Simulation summary

Bi2O2Se (I4/mmm), +0.75% uniaxial strain along [100] / LDA (remark: doubtful: the gap is so narrow that the bands may be inverted) / mean electron effective mass: 0.15 m_e; vs measured: unstrained Bi2O2Se (tetragonal anti-ThCr2Si2 type, I4/mmm): electron mass 0.17 m_e (single crystal, in the basal plane, Shubnikov-de Haas)
Nb5Ir (Cmmm), at 12 GPa / LDA / density of states within about 0.2 eV of the Fermi level: 0.579 states/eV per atom
MnNi7 (#139), on the lattice of MnFe7 / PBEsol / net magnetic moment: 0.81 μB/atom
UNCl (#129) / PBEsol+SOC / net magnetic moment: 0.50 μB/atom
Hf2MnS4 (#12) / PBEsol+DMFT / largest lasting moment of a d shell in the paramagnet: 3.932 μB / largest instantaneous moment of a d shell: 4.012 μB
Ca2Mg2SiGe (#8) / HSE06 / density: 2.756 g/cm³ / mean distance to the nearest neighbour: 2.862 Å / lattice constant a: 14.98 Å / lattice constant b: 8.870 Å / lattice constant c: 11.19 Å / β of the conventional cell: 132.0 °
Nb3Fe2Au (#123) / MS-PBEl / density of states within about 0.2 eV of the Fermi level: 0.796 states/eV per atom / spin polarisation near the Fermi level: 3.89 % / largest spin moment on one atom: 0.978 μB
NbRu4Al3 (#123) / PBEsol / formation energy: -0.65 eV/atom
BeO (#216) / GW (G₀W₀@PBE) / computed band gap: 9.40 eV; vs measured: BeO (P63mc): band gap 10.4 eV
Rh2Pd3 (#166), +1.6% uniaxial strain along [1-100] / r2SCAN / lattice constant a: 2.768 Å / lattice constant c: 33.29 Å / density: 11.98 g/cm³ / mean distance to the nearest neighbour: 2.683 Å / shortest distance from Pd to its first shell of neighbours: 2.722 Å / longest distance from Pd to its first shell of neighbours: 2.783 Å
InN (#136) / HSE06 / computed band gap: 0.82 eV; vs measured: InN (phase not stated): band gap 0.7 eV (typical value)
LaFeAl2O6 (#123) / r2SCAN (remark: not the ground state) / density of states within about 0.2 eV of the Fermi level: 0.099 states/eV per atom / spin polarisation near the Fermi level: -99.44 % / largest spin moment on one atom: 3.954 μB